Compound	Symmetry	System	Functional	Remark	Result	expt.
Ga2TeSe	No. 186	-	LDA	-	theoretical band gap 0.4 eV	GaTe0.5Se0.5 (alloy, monoclinic, C2/m): band gap = 1.8 eV (nanostructure, photoluminescence)
Zn5Se4Te	I-4m2	-	GGA-PBEsol	-	lattice constant a 4.052 Å; lattice constant c 28.51 Å; density 5.465 g/cm³; mean distance to the nearest neighbour 2.465 Å; shortest distance between two atoms 2.451 Å	-
CsHfBr3	No. 194	-	GGA-PBE	-	density of states within about 0.4 eV of the Fermi level 0.432 states/eV per atom	-
WHfSe2Te2	No. 187	Bi substituting for Te (Bi_Te), 1 in every 8 substituted	PBE+D3(BJ)	-	substitution energy 0.5 eV	-
Al3BN4	-	2D slab	PBE+D3	-	highest zone-centre vibration of the computed cell 1034 cm⁻¹	-
Mg3ZnO4	Pm-3m	-	GGA-PBEsol	-	highest zone-centre vibration of the computed cell 516.6 cm⁻¹; energy of mixing from MgO and ZnO in the Fm-3m structure -6.070 meV/atom	-
Sr4As2O	No. 139	Te substituting for As (Te_As), 1 in every 10 substituted	r²SCAN	-	substitution energy 0.2 eV	-
HfSi2O6	No. 5	-	MS2	-	hole mass (harmonic mean over directions) 3.742 m_e	-
InAl3O6	No. 146	neutral Al-on-In antisite (Al_In), pure-element reservoirs, 40-atom supercell	GGA-PBEsol	doubtful: it includes the strain energy of another functional's geometry	formation energy -3.2 eV	-
Hg2STe(11-20) surface	No. 160	t_film = 8.8 Å	r²SCAN	-	electron affinity 4.4 eV	-
La4Hf3TiO14	No. 166	-	r²SCAN	-	density 7.460 g/cm³; mean distance to the nearest neighbour 2.115 Å; lattice constant a 7.540 Å; lattice constant c 18.48 Å; mean distance from Ti to its 6 nearest neighbours 1.996 Å; mean distance from Hf to its 6 nearest neighbours 2.081 Å	-
Sn3Ge2SiN8	No. 6	neutral N vacancy defect (Vac_N) (site 2 of 8), calculated in a cell of 28 atoms	MS2	doubtful	net spin moment of the cell 0.363 μB; largest spin moment on one atom 0.077 μB	-